First-principles data

We ran rev-vdW-DF2 on CrW2Se4Te2 in P3m1 (external pressure of 6 GPa) and found that its computed min. direct gap is 0.770 eV.

We ran rVV10 on C3H5N3O8 in Cmc2_1 (-1.5% (001) biaxial strain, out-of-plane dimension fixed) and found that its energy difference ΔE with respect to the unstrained lattice is 0.729 meV per atom and its average in-plane stress (tensile positive) is -0.804 GPa.

When Ca5P8 (C2/m) is measured, a = 6.899, b = 11.883 Å (experimental cell quoted from ICSD 74854, on the paper's own axes). When Ca5P8 in C2/m (-1% biaxial strain in the (001) plane) is calculated with DFT-HSE06, the a is 6.845 Å, the b-axis length is 11.78 Å, the lattice constant c is 7.516 Å, the volumetric mass density is 2.582 g/cc, the average nearest-neighbor distance is 2.437 Å and the d_min(P–first shell) is 2.141 Å.

We ran HSE06+D3(BJ) on Ti2HfTe6 in P-31m and found that its computed bandgap energy is 0.00 eV.

We ran r²SCAN+D3(BJ) on C6H5FN2 in P-1 and found that its volumetric mass density is 1.472 g/cc, its average nearest-neighbor distance is 1.124 Å, its a is 5.950 Å, its b-axis length is 6.957 Å, its lattice constant c is 7.782 Å and its average F-site bond length (first coordination sphere) is 1.021 Å.

We ran DFT-PBEsol on NiCo3Rh8Mo4 in Cm and found that its magnetization M is 0.13 Bohr magnetons per atom.

We ran r²SCAN+D3(BJ) on YLiBr4 in P2/m (-1% strain applied along the [010] axis) and found that its energy difference ΔE with respect to the unstrained lattice is 0.414 meV per atom and its uniaxial stress (tension positive) is -0.450 GPa.

We ran DFT-PBEsol on AgYTe2 in C2/m and found that its lowest optical phonon frequency at Γ (imaginary shown as negative) is 46.12 cm-1.

We ran TASK on SrPtBr6 in R-3m (remark: doubtful) and found that its me* is 0.29 m_e.

When Pd2Co5Mn3 in P3m1 is calculated with DFT-PBEsol, the magnetization M is 0.55 Bohr magnetons per atom.

We ran r²SCAN+D3(BJ) on Ga2Ag2S3Se in R3m and found that its formation energy is -0.18 eV per atom.

We ran DFT-PBEsol on AgAuIn2Te8 in P-1 and found that its formation energy is -0.10 eV per atom.